PET-OMat-S (machine-learned potential) predicts that L12 Rh3Ta (No. 221) (+6.75% shear deformation between [110] and [001]) has a strain energy E_s of 39.72 meV per atom and a stress in shear of 12.69 GPa.
LAK gives MoWV2 (No. 225) (under 1.5 GPa) a N(E) within ~0.2 eV of E_F of 0.869 states/eV per atom and a mean Fermi speed of 5.332 10⁵ m/s.
PET-MAD-S 1.6 (machine-learned potential) predicts that Sr2AgO2I (R-3m) (on the lattice of Sr2AgO2Br) (remark: without LO-TO splitting) has a highest-frequency Γ mode without LO–TO splitting of 571 cm⁻¹.
DFT (PBEsol) predicts that Zn2STe (P-4m2) (-0.8% uniaxial strain along [001]) has an average volume per atom of 23 Å^3/atom.
DFT (PBEsol) predicts that CdRhIrTi (No. 216) has a min. optical phonon freq. at Γ (imag. as negative) of 162.7 cm⁻¹.
DFT (PBEsol) predicts that chalcopyrite MgSnAs2 (I-42d) has an average volume per atom of 28 Å^3/atom.
MACE-MPA-0 (machine-learned potential) predicts that In3SbSe2 (I4/mmm) has a Voigt–Reuss–Hill shear modulus of 20.37 GPa, a Young's modulus E in the Hill approximation of 52.32 GPa, a single-crystal elastic constant C11 of 63.00 GPa, a single-crystal elastic constant C12 of 37.61 GPa, a single-crystal elastic constant C13 of 17.93 GPa and a single-crystal elastic constant C33 of 91.55 GPa.
r2SCAN meta-GGA predicts that Pt3RhHf2 (No. 99) has a min. optical phonon freq. at Γ (imag. as negative) of 61.04 cm⁻¹.
HSE06 hybrid DFT gives Al5CoRu4 (No. 123) a N(E) within ~0.2 eV of E_F of 0.493 states/eV per atom.
HSE06 hybrid DFT gives Zn2RuCa (No. 123) a N(E) within ~0.2 eV of E_F of 0.336 states/eV per atom, a mean Fermi speed of 3.847 10⁵ m/s, a Voigt–Reuss–Hill shear modulus of 45.91 GPa, a Young's modulus E in the Hill approximation of 116.3 GPa, a single-crystal elastic constant C11 of 132.3 GPa and a single-crystal elastic constant C12 of 85.05 GPa.
MACE-MPA-0 (machine-learned potential) predicts that Nb3Ti (No. 225) has a min. optical phonon freq. at Γ (imag. as negative) of 105.7 cm⁻¹.
r2SCAN meta-GGA gives SrNiSeO6 (P312) (at 4 GPa) a volume change of -3.139 %.
r²SCAN+rVV10 predicts that Ca2BaO3 (No. 71) has an average volume per atom of 16 Å^3/atom.
OFR2 gives Ir2RuSi2 (No. 164) an enthalpy of formation of -0.5 eV/atom.
WC predicts that MoRu4Co (R3) has a N(E) within ~0.2 eV of E_F of 1.208 states/eV per atom.
DFT-LDA predicts that Mo2SrBaO8 (No. 6) (+1.6% (100) biaxial strain) (remark: doubtful: the result may owe much to the strain of another method's geometry) has a calculated E_g^dir of 4.103 eV. When Mo2SrBaO8 (alloy, I41/a) is measured, the band gap is 4.71 eV (nanostructure, UV-visible absorption).